Calculated properties

crystal; symmetry; system; theory; remark; result; experiment
PbZrO₃; Amm2; -3% biaxial strain parallel to (001), zero out-of-plane strain; PBE; -; mean electron mass 0.34 m_e; -
AuCuSn₂; P3m1; -3.6% (0001) biaxial strain; PBE; -; volume 20.6 Å³/atom; -
SnSi2C3; Imm2; -; PBEsol; doubtful; hole mass (harmonic mean over directions) 0.524 m_e; -
ZnSiO3; Ibam; -; r2SCAN; -; calculated smallest direct gap 4.103 eV; -
Cu₂NiSn; Amm2; -; revTPSS; -; density of states within about 0.2 eV of the Fermi level 0.439 states/eV per atom; -
Sr₂PdHgO₄; P4/mmm; -; LDA; -; volume 16.5 Å³/atom; -
Cd₃ZnTe₂Se₂; Cmm2; -; PBEsol; -; hole mass (harmonic mean over directions) 0.102 m_e; -
Ag₂GaAlO₄; C2/m; -; PBEsol; -; volume 10.9 Å³/atom; -
WZr2TiSi4; Pm; -; SevenNet-0 (machine-learned potential); -; "shear modulus (Hill average) 50.62 GPa; Young's modulus (Hill average) 136.1 GPa"; -
C14 Laves phase ZrFe₂; -; at p = 4.5 GPa; SevenNet-l3i5 (machine-learned potential); -; volume 14.1 Å³/atom; ZrFe2 (Fd-3m) at ambient pressure: volume 14.83 Å³/atom (diffraction)
rock-salt AgCl; Fm3̄m; applied [001]–[110] shear of +4.5%; PBE; -; "energy relative to the unstrained cell 0.910 meV/atom; shear stress 0.282 GPa"; -
HfF₂I₂; Cmmm; at p = 1.5 GPa; LDA; doubtful; mean electron mass 1.07 m_e; -
Y2CdZrO6; P21/c; -; PBE; -; mean electron mass 0.52 m_e; -
In₂Ga₂P₃Sb; Amm2; -; PBE; -; volume 25.9 Å³/atom; -
Zn₆P₃As; R3̄m; -; LDA; -; calculated band gap 0.00 eV; -
alpha-MgPd₃; I4/mmm; -; SevenNet-l3i5 (machine-learned potential); -; energy of formation -0.48 eV/atom; -
PdCuAuAl; F-43m; at 5 GPa; LDA; -; "density of states within about 0.2 eV of the Fermi level 0.310 states/eV per atom; mean Fermi velocity 11.21 10⁵ m/s"; -
15R-SiC; -; -1% (0001) biaxial strain; GFN1-xTB (tight binding); -; volume 11.1 Å³/atom; unstrained SiC (P3m1): volume 10.33 Å³/atom (diffraction)
rock-salt CaO; -; at p = 0.5 GPa; PBE; -; hole mass (harmonic mean over directions) 0.857 m_e; -
Cr₂OSCl₂; Pmm2; in the Cr₂OSBr₂ lattice; r2SCAN+rVV10; -; largest spin moment on one atom 3.092 μB; -
Al₄SbP₃; P4̄3m; -; PBEsol; -; "lattice constant a 5.643 Å; density 2.980 g/cm³; mean distance to the nearest neighbour 2.425 Å; shortest distance from Sb to its first shell of neighbours 2.573 Å; longest distance from Sb to its first shell of neighbours 2.573 Å"; -
SbFeO₃; R3m; +3% strain applied along the [11̄00] axis; LDA; -; volume 11.3 Å³/atom; -
MoRu; P4/mmm; on the lattice of NbRu; PBEsol; -; "mean distance to the nearest neighbour 2.724 Å; mean distance from the Mo site to its 14 nearest neighbours 2.903 Å"; -
Zr3Al3C5; P63/mmc; -; MS2; -; volume 12.1 Å³/atom; -
NiAs-type AlP; P6₃/mmc; +1% (0001) biaxial strain; LDA; -; "mean Fermi velocity 6.522 10⁵ m/s; mean in-plane stress, positive in tension 2.057 GPa"; -
Ni₂NCl; P4̄m2; -; PBEsol; -; "density of states within about 0.2 eV of the Fermi level 0.546 states/eV per atom; mean Fermi velocity 1.457 10⁵ m/s"; -
ScGa2AlO6; R3; -2.25% biaxial strain in the (0001) plane; PBEsol; -; "lowest optical phonon at the zone centre (negative if imaginary) 177.6 cm⁻¹; mean electronic relative permittivity 4.167; long-wavelength refractive index (mean over directions) 2.041; birefringence (extraordinary less ordinary index) -0.029"; -
FeSi-type RuSi; P2₁3; -; PW91; -; "shear modulus (Hill average) 103.2 GPa; Young's modulus (Hill average) 265.2 GPa; elastic constant C11 296.0 GPa; elastic constant C12 159.1 GPa; elastic constant C44 136.0 GPa"; -
CSi₉; I4̄; -; PBEsol; -; volume 17.6 Å³/atom; -
TiBiFe₂O₆; R3; -0.75% strain applied along the [112̄0] axis; PBE; doubtful: the cells may differ in a second way, such as a distortion that only some of them made, so their differences needn't come from the stated change; "density of states within about 0.2 eV of the Fermi level 0.588 states/eV per atom; spin polarisation near the Fermi level -2.03 %; largest spin moment on one atom 3.423 μB; energy relative to the unstrained cell -2.404 meV/atom; uniaxial stress, positive in tension -0.833 GPa"; -
WSeTe; -; 2D slab, uniaxial strain of +0.75% parallel to the shortest primitive vector; LDA; -; "energy relative to the unstrained cell 0.601 meV/atom; uniaxial stress, positive in tension 0.840 N/m"; -
Li3VO4; Pmn21; -; HSEsol; -; calculated smallest direct gap 5.636 eV; optical gap 3.87 eV (single crystal, UV-visible transmission edge)